PW91 predicts that CuPt [R$\bar{3}$m] (lattice fixed to that of PtAg) has an average band velocity magnitude at E$_{F}$ of 7.319 10⁵ m/s.
SevenNet-l3i5 (machine-learned potential) gives Cd2ZnF6 [P-3m1] a lowest zone-center optical phonon frequency (negative if imaginary) of 35.94 cm^-1.
PET-MAD-S 1.6 (machine-learned potential) gives Mo$_{3}$Hf$_{3}$CN$_{5}$ [P2/m] a formation energy of -1.00 eV/atom.
PET-OMAD-S (machine-learned potential) predicts that SnAg$_{2}$MgSe$_{4}$ [C2/m] has an incompressibility of 68 GPa.
HSE06@PBE predicts that Cs4PbSnSe6 [Cm] (+1% biaxial strain in the (001) plane) has a calculated direct gap E$_{g}$,dir of 1.906 eV.
HSE06@PBE gives HfZn$_{2}$SiO$_{6}$ [R3] a calculated direct gap E$_{g}$,dir of 5.088 eV.
HSE06@PBE predicts that cubic double perovskite barium zinc tungstate (under uniaxial strain of +1.2% in the [110] direction) has a calculated bandgap of 4.82 eV.
DFT-PBEsol predicts that Ga5ScN6 [Cm] has a volumetric mass density of 5.593 g/cm^3, a mean nearest-neighbor separation of 1.951 Å, an a of 16.87 Å, a lattice constant b of 3.231 Å, a c of 5.202 Å and a lattice angle β of the conventional cell of 90.18 degrees.
DFT (LDA) predicts that KYF4 [R-3m] (+4.5% shear strain between [0001] and [1-100]) has a strain energy of 2.920 meV/atom and a σ$_{shear}$ of 1.438 GPa.
PBE+D3(BJ) predicts that zinc(II) selenide [P4/nmm] (biaxially strained by +3% in the (001) plane, cell otherwise fixed) has a mean nearest-neighbor separation of 2.541 Å, a d$_{min}$(Zn–first shell) of 2.541 Å and a maximum first-shell Zn–neighbour separation r$_{max}$ of 2.541 Å.
PET-OMat-S (machine-learned potential) gives dicopper oxide [Pn$\bar{3}$m] (remark: without LO-TO splitting) a top zone-centre optical mode of 618 cm^-1. When it is measured, the highest zone-centre phonon is 605 cm⁻¹ (cuprite, single crystal, infrared reflectance with Kramers-Kronig transformation).
rSCAN gives ordered SnTi$_{0.5}$Zr$_{0.5}$O$_{3}$ [P4/mmm] a calculated bandgap of 1.93 eV.
HSE06@PBE gives ordered Na$_{0.5}$Li$_{0.5}$GaSe$_{2}$ [C222$_{1}$] a calculated bandgap of 2.82 eV.
SevenNet-l3i5+D3(BJ) (machine-learned potential) gives ordered Hf$_{0.25}$Zr$_{0.5}$Ti$_{0.25}$O$_{2}$ [Pm] a V/N of 20.2 A^3/atom.
rSCAN predicts that Ta$_{5}$Zr$_{2}$TiSi$_{4}$ [Cmm2] (under uniaxial strain of -1% in the [010] direction) has a density of states within about 0.4 eV of the Fermi energy of 0.555 states/eV per atom.
DFT-PBE gives In$_{2}$O$_{2}$Te [I4/mmm] a formation energy of -0.87 eV/atom.
r2SCAN+rVV10 gives Ni$_{2}$AuFe [Pmma] a density of states within about 0.2 eV of the Fermi energy of 0.677 states/eV per atom, an electron spin polarization in an energy window around E$_{F}$ of -62.57 % and a maximum local spin moment of 3.280 μ_B.
MACE-MPA-0 (machine-learned potential) predicts that SnSiO4 [Cc] (+3.6% shear strain between [010] and [001]) has a strain energy of 1.341 meV/atom and a σ$_{shear}$ of 0.641 GPa.
PET-OMat-S (machine-learned potential) predicts that ordered AgIn$_{0.5}$Ga$_{0.5}$Te$_{2}$ [Aem2] has a G$_{VRH}$ of 12.68 GPa, a Hill Young's modulus E$_{H}$ of 34.06 GPa, a highest Gamma-point phonon wavenumber of the calculated cell of 203.2 cm^-1, a relative energy vs. I$\bar{4}$ ordering of 29.76 meV/atom, a Poisson's ratio from the Hill-averaged bulk and shear moduli of 0.343 and a polycrystalline longitudinal elastic wave velocity v$_{l}$ of 3.071 km/s.
DFT-PBEsol gives ZrSiC$_{2}$ [P3m1] a V/N of 13.2 A^3/atom.
DFT-PBEsol gives Sn2CGe [R3m] a V/N of 21.8 A^3/atom.
DFT-PBEsol predicts that Hf$_{3}$SiNb$_{2}$N$_{6}$ [P$\bar{3}$m1] (under uniaxial strain of +1% in the [11$\bar{2}$0] direction) has a density of states within about 0.4 eV of the Fermi energy of 0.334 states/eV per atom, a strain energy of 0.880 meV/atom and a uniaxial tensile stress (negative in compression) of 2.590 GPa.
DFT-PBE predicts that Al$_{6}$CuIr [P$\bar{6}$m2] (10 GPa) has a V/N of 14.5 A^3/atom.
DFT-r2SCAN gives PtRb$_{2}$C$_{2}$ [P$\bar{3}$m1] an electron band mass of 0.30 m₀.